compound & space group & system & method & remark & result & experiment \\
\hline
Hf3Ta2WN6 & P3m1 & -1.5% uniaxial strain along [11-20] & PET-MAD-S 1.6 (machine-learned potential) & - & mean atomic volume 10.8 Å^3/atom & - \\
Cu2HgSnTe4 & I-42m & +3% biaxial strain in the (100) plane, other dimensions held & PBEsol & - & calculated energy band gap 0.00 eV & - \\
tetragonal La2Ni2SnSiAs2 & P4mm & -0.5% isotropic strain within the (001) plane & r2SCAN & - & DOS near E_F (about ±0.2 eV) 0.562 states/eV per atom; energy difference ΔE with respect to the unstrained lattice 0.535 meV atom⁻¹; ⟨σ_∥⟩ (tension positive) -0.832 GPa & - \\
Ti4CoCu8Al3 & P4/mmm & - & PET-OMat-S (machine-learned potential) & - & mean atomic volume 13.6 Å^3/atom & - \\
tetragonal Fe3ZnCd2 & P4/mmm & - & PBEsol & doubtful & c lattice constant 11.55 Å & - \\
triclinic Ag2CdGeTe3S & P1 & ordered, space group P1, 50% unlike pairs & HSE06 & - & mean atomic volume 29.9 Å^3/atom & - \\
orthorhombic CuBi & Pmma & - & rev-vdW-DF2 & - & lattice parameter a 5.165 Å; lattice parameter b 4.211 Å; c lattice constant 7.945 Å; theoretical density 10.48 g/cm³; mean nearest-neighbor separation 2.661 Å & a = 5.189, b = 4.231, c = 7.867 Å (orthorhombic, Co2InTb type, 100 K, Pmma setting, synchrotron powder XRD, on the paper's own axes) \\
tetragonal Ba2CdN2 & I4/mmm & ε_[110] = -0.5%, uniaxial & r2SCAN & - & average lateral strain 0.098 % & - \\